Within DFT-PBEsol, skutterudite Fe4CeP12 is found to have a lattice constant a of 7.704 Å. Measurements on Fe4CeP12 (Im-3) find a = 7.791 Å (single crystal, 300 K, synchrotron X-ray azimuthal scan).